rhombohedral B4C was studied in B3LYP, where its volume per atom equals 7.4 Å3/atom. triclinic Ti4O7 [P-1, #2] was studied in HSE06+D3, where its calculated smallest direct band-gap energy Eg,dir equals 1.36 eV. Within optB88-vdW, MnSO4 [Cmcm] is found to have a volume per atom of 12.1 Å3/atom. In experiments on it, the volume is 12.09 Å³/atom (diffraction). Within r2SCAN meta-GGA, Ba3ZnSb2O9 [P63/mmc] (remark: of the electrons alone, at long wavelengths) is found to have an index of refraction (n) of 1.98 and a linear birefringence of 0.0344.